DFT results

Task: estimate the HSE06 result for Ba$_{4}$CaO$_{5}$ (I4/m, No. 87).
Answer: volume 19.7 Å³/atom

Q: What does r2SCAN give for Co$_{6}$Sn$_{5}$Al (Cmmm, No. 65) (treated as non-magnetic)?
A: The volume is 14.3 Å³/atom.

Task: estimate the rev-vdW-DF2 result for TaNb2WTe8 (Imm2).
Answer: volume 26.1 Å³/atom

Task: estimate the r2SCAN result for CrRu$_{3}$ (Imm2, No. 44).
Answer: volume 13.1 Å³/atom

Task: estimate the AM05 result for RhCu$_{2}$ (Cmcm, No. 63).
Answer: volume 12.2 Å³/atom

Q: What does HSE06+D3(BJ) give for C12H16Cl2AuN4O2 (P-1)?
A: The volume is 10.2 Å³/atom.

Task: estimate the MACE-MPA-0 (machine-learned potential) result for ZnPtO$_{3}$ (Cmmm, No. 65).
Answer: volume 11.5 Å³/atom

When C4OS5 (Pc) is measured, the volume is 18.66 Å³/atom (294 K, diffraction).
Q: What does PET-MAD-S 1.6+D3(BJ) (machine-learned potential) give for C$_{4}$OS$_{5}$ (Pc, No. 7)?
A: The volume is 18.1 Å³/atom.

Experimentally, MnF3 (C2/c) has a volume of 12.55 Å³/atom (diffraction).
Q: What does MACE-MPA-0 (machine-learned potential) give for MnF$_{3}$ (manganese(III) fluoride) (Pm$\bar{3}$m, No. 221)?
A: The volume is 15.2 Å³/atom.

Task: estimate the MS-PBEl result for VMnFeMg (F$\bar{4}$3m, No. 216) (remark: doubtful).
Answer: volume 14.7 Å³/atom

Task: estimate the PBEsol result for Ca$_{2}$Fe$_{2}$N$_{3}$ (C2/m, No. 12) (-2.4% uniaxial strain parallel to [010]).
Answer: volume 11.9 Å³/atom

Task: estimate the LDA result for LaCo$_{2}$B$_{2}$ (I4/mmm, No. 139).
Answer: volume 12.5 Å³/atom